First-principles data

the study of a defect (r²SCAN, against HSE06's band edges, with one trapped carrier's self-interaction removed) run on Sc2GaAlO6 (space group R3m), Ga vacancy finished: defect formation energy (DFE) with EF at the center of the band gap, under defect-favoring growth conditions = 2.95 eV
r²SCAN+rVV10 run on MgBeTe₂ (space group #29) finished: shear elastic modulus = 23 GPa, modulus of elasticity = 58 GPa
r²SCAN+rVV10 run on Sr₃TaAs₃O (space group #62) finished: density = 5.15 g cm⁻³, formation energy ΔEcp relative to the most competing phases = -66 meV/atom, cohesive energy = 4.97 eV per atom
the study of a defect (r²SCAN, against HSE06's band edges, with one trapped carrier's self-interaction removed) run on ordered Cd₀.₂₅Zn₀.₇₅O (space group #156), Li at the Zn position (Li_Zn) finished: defect formation energy (DFE) with EF at the center of the band gap, under defect-favoring growth conditions = 0.79 eV
r²SCAN run on Ba₉Hg₂Te₉ (space group #139) finished: optical dielectric constant calculated with r2SCAN = 6.05
r²SCAN run on NaTa₇Nb₂C₉ (space group #123) finished: cell volume per atom = 12.1 A^3/atom
r²SCAN run on HfTe (space group P-6m2) finished: cell volume per atom = 23.4 A^3/atom
r²SCAN+rVV10, against HSE06's band edges run on Be₂SnSiSbAs₃ (space group #17), H interstitial defect (Hᵢ) finished: donor CTL below the CB minimum = 0.76 eV, acceptor ionization energy ΔEA from the valence band edge = 0.31 eV, distance of the deepest charge transition level from the closer band edge = 0.31 eV, formation energy of H_i⁺ at the VBM = 1.58 eV
LDA run on AuAl (space group #62) finished: bulk modulus = 124 GPa
r²SCAN+U run on Cu₂Mn₂Mo₃O₁₂ (space group #19) finished: density = 4.72 g cm⁻³
r²SCAN run on Ti4Ni3Pd9 (space group Amm2) finished: E_f = -0.58 eV per atom
HSE run on Ca3SnO (space group P63/mmc) finished: cell volume per atom = 23.1 A^3/atom [lab value: Ca3SnO (Pm-3m): volume = 22.59 Å³/atom (diffraction)]
r²SCAN run on NbOsBe₂ (space group #225), (211)-oriented surface (remark: perhaps lowered by a distortion) finished: surface energy σ = 2.20 J/m^2
r²SCAN run on Ti3O (space group Pmma), (111) surface finished: workfunction = 3.83 eV
PBE0 run on Y₇AlGeSi₇O₂₈ (space group #1) finished: cell volume per atom = 12.6 A^3/atom
r²SCAN run on MnRuIrSi (space group F-43m) finished: E_f = -0.58 eV per atom